{"compound": "Sr2NbN3", "space_group": "Cmc2_1", "system": "gap: HSE06, wavelength: 589, thickness: 500", "method": "PBE with independent particles and HSE06's gap", "ion-clamped dielectric constant within the independent-particle approximation (IPA)": 5.45}
{"compound": "ZnIn2S4", "space_group": "P3m1", "method": "r2SCAN with independent particles and r2SCAN's gap", "ion-clamped dielectric constant within the independent-particle approximation (IPA)": 7.20, "polarization anisotropy of the absorption onset [eV]": 0.73, "experiment": "ZnIn2S4 (layered): electronic permittivity 6 (in the basal plane, 300 K, infrared)"}
{"compound": "GaO", "space_group": "P63/mmc", "method": "r2SCAN+rVV10 with independent particles and HSE06's gap", "ion-clamped dielectric constant within the independent-particle approximation (IPA)": 4.79, "polarization anisotropy of the absorption onset [eV]": 1.55, "theoretical maximum solar cell efficiency for a film 500 nm thick [%]": 12.7, "α at λ = 589 nm [per μm]": 0.00}
{"compound": "SbPO4", "space_group": "P2_1/m", "method": "r2SCAN+rVV10 with independent particles and HSE06's gap", "ion-clamped dielectric constant within the independent-particle approximation (IPA)": 3.45, "Abbe value": 37.5, "polarization anisotropy of the absorption onset [eV]": 0.09, "α at λ = 589 nm [per μm]": 0.00}
{"compound": "Hg3(BO3)2", "space_group": "R-3c", "method": "r2SCAN with independent particles and HSE06's gap", "ion-clamped dielectric constant within the independent-particle approximation (IPA)": 3.79, "Abbe value": 29.0, "polarization anisotropy of the absorption onset [eV]": 0.04, "α at λ = 589 nm [per μm]": 0.00}
{"compound": "MgTa2O3N2", "space_group": "Cmcm", "method": "r2SCAN with independent particles and HSE06's gap", "ion-clamped dielectric constant within the independent-particle approximation (IPA)": 5.46, "Abbe value": 15.6, "polarization anisotropy of the absorption onset [eV]": 0.56, "theoretical maximum solar cell efficiency for a film 500 nm thick [%]": 1.9, "α at λ = 589 nm [per μm]": 0.00}
{"compound": "RbTeO2F", "space_group": "P2_1/m", "method": "r2SCAN with independent particles and HSE06's gap", "ion-clamped dielectric constant within the independent-particle approximation (IPA)": 2.88, "Abbe value": 27.0, "polarization anisotropy of the absorption onset [eV]": 0.66, "α at λ = 589 nm [per μm]": 0.00}
{"compound": "CsK2Cu3As2", "space_group": "R-3m", "method": "r2SCAN+rVV10 with independent particles and HSE06's gap", "ion-clamped dielectric constant within the independent-particle approximation (IPA)": 6.93, "polarization anisotropy of the absorption onset [eV]": 0.28, "theoretical maximum solar cell efficiency for a film 500 nm thick [%]": 21.9, "α at λ = 589 nm [per μm]": 2.95}
{"compound": "NaSbSe2", "space_group": "C2/c", "method": "r2SCAN+rVV10 with independent particles and HSE06's gap", "ion-clamped dielectric constant within the independent-particle approximation (IPA)": 10.29, "polarization anisotropy of the absorption onset [eV]": 0.78, "theoretical maximum solar cell efficiency for a film 500 nm thick [%]": 22.3, "α at λ = 589 nm [per μm]": 12.67}
{"compound": "SbOF3", "space_group": "P-1", "method": "r2SCAN+rVV10 with independent particles and HSE06's gap", "ion-clamped dielectric constant within the independent-particle approximation (IPA)": 2.62, "Abbe value": 47.9, "polarization anisotropy of the absorption onset [eV]": 0.58, "α at λ = 589 nm [per μm]": 0.00}
{"compound": "K2SiP2", "space_group": "Ibam", "method": "r2SCAN+rVV10 with independent particles and HSE06's gap", "ion-clamped dielectric constant within the independent-particle approximation (IPA)": 5.44, "polarization anisotropy of the absorption onset [eV]": 0.33, "theoretical maximum solar cell efficiency for a film 500 nm thick [%]": 7.7, "α at λ = 589 nm [per μm]": 0.00}
{"compound": "Cd2Nb2O7", "space_group": "Fd-3m", "method": "r2SCAN with independent particles and HSE06's gap", "ion-clamped dielectric constant within the independent-particle approximation (IPA)": 5.21, "Abbe value": 18.9, "polarization anisotropy of the absorption onset [eV]": 0.00, "α at λ = 589 nm [per μm]": 0.00}
{"compound": "NaCuIn2O4", "space_group": "P-3m1", "method": "an independent-particle absorption spectrum (r2SCAN, shifted to HSE06's gap)", "ion-clamped dielectric constant within the independent-particle approximation (IPA)": 3.83, "Δn(ω→0) in the IPA": 0.125, "static refractive index in the independent-particle approximation": 1.96, "polarization anisotropy of the absorption onset [eV]": 0.97, "theoretical blueshift of the optical absorption onset from the electronic band gap [eV]": 2.31}
{"compound": "CaZnF4", "space_group": "I41/a", "method": "r2SCAN with independent particles and HSE06's gap", "ion-clamped dielectric constant within the independent-particle approximation (IPA)": 2.17, "Abbe value": 96.6, "polarization anisotropy of the absorption onset [eV]": 0.24, "theoretical maximum solar cell efficiency for a film 500 nm thick [%]": 0.0, "α at λ = 589 nm [per μm]": 0.00}
{"compound": "GaS", "space_group": "R-3m", "method": "r2SCAN with independent particles and vdW-DF-cx's gap", "ion-clamped dielectric constant within the independent-particle approximation (IPA)": 7.24, "polarization anisotropy of the absorption onset [eV]": 1.09, "experiment": "GaS (beta, hexagonal layered, P63/mmc): electronic permittivity 6.54 (single crystal, in the basal plane, 300 K, refractive index dispersion from transmission and reflection)"}
{"compound": "Pd2TeI2", "space_group": "I41/amd", "method": "an independent-particle absorption spectrum (r2SCAN+rVV10, shifted to HSE06's gap)", "ion-clamped dielectric constant within the independent-particle approximation (IPA)": 7.58, "polarization anisotropy of the absorption onset [eV]": 0.16, "theoretical blueshift of the optical absorption onset from the electronic band gap [eV]": 0.24}
{"compound": "NaNbTe2", "space_group": "P6_3/mmc", "method": "r2SCAN+rVV10 with independent particles and G0W0's gap", "ion-clamped dielectric constant within the independent-particle approximation (IPA)": 12.92, "polarization anisotropy of the absorption onset [eV]": 0.44}
{"compound": "ThOTe", "space_group": "P4/nmm", "method": "an independent-particle absorption spectrum (r2SCAN, shifted to HSE06's gap)", "ion-clamped dielectric constant within the independent-particle approximation (IPA)": 9.55, "Δn(ω→0) in the IPA": 0.185, "static refractive index in the independent-particle approximation": 3.09, "theoretical blueshift of the optical absorption onset from the electronic band gap [eV]": 0.68}
{"compound": "NaBaCuO3", "space_group": "P2/m", "method": "r2SCAN+rVV10 with independent particles and HSE06's gap", "ion-clamped dielectric constant within the independent-particle approximation (IPA)": 4.24, "polarization anisotropy of the absorption onset [eV]": 0.28, "theoretical maximum solar cell efficiency for a film 500 nm thick [%]": 10.7, "α at λ = 589 nm [per μm]": 0.00}
{"compound": "Sn2Sb2Se5", "space_group": "P-3m1", "method": "r2SCAN+rVV10 with independent particles and r2SCAN+rVV10's gap", "ion-clamped dielectric constant within the independent-particle approximation (IPA)": 32.01, "polarization anisotropy of the absorption onset [eV]": 0.05}
{"compound": "RbGeBr3", "space_group": "R3m", "method": "r2SCAN+rVV10 with independent particles and HSE06's gap", "ion-clamped dielectric constant within the independent-particle approximation (IPA)": 5.50, "polarization anisotropy of the absorption onset [eV]": 0.11, "α at λ = 589 nm [per μm]": 7.83}
{"compound": "alpha-SnO", "space_group": "P4/nmm", "method": "r2SCAN with independent particles and HSE06's gap", "ion-clamped dielectric constant within the independent-particle approximation (IPA)": 6.66, "polarization anisotropy of the absorption onset [eV]": 0.09, "theoretical maximum solar cell efficiency for a film 500 nm thick [%]": 0.9, "α at λ = 589 nm [per μm]": 0.00}
{"compound": "Sr2TiSnO6", "space_group": "P2_1/c", "method": "r2SCAN with independent particles and G0W0's gap", "ion-clamped dielectric constant within the independent-particle approximation (IPA)": 3.99, "Abbe value": 34.8, "polarization anisotropy of the absorption onset [eV]": 0.02, "α at λ = 230 nm [per μm]": 0.36}
{"compound": "Ag2BeGeTe4", "space_group": "I-4", "system": "gap: HSE06, wavelength: 589, thickness: 500", "method": "r2SCAN+rVV10 with independent particles and HSE06's gap", "ion-clamped dielectric constant within the independent-particle approximation (IPA)": 10.35}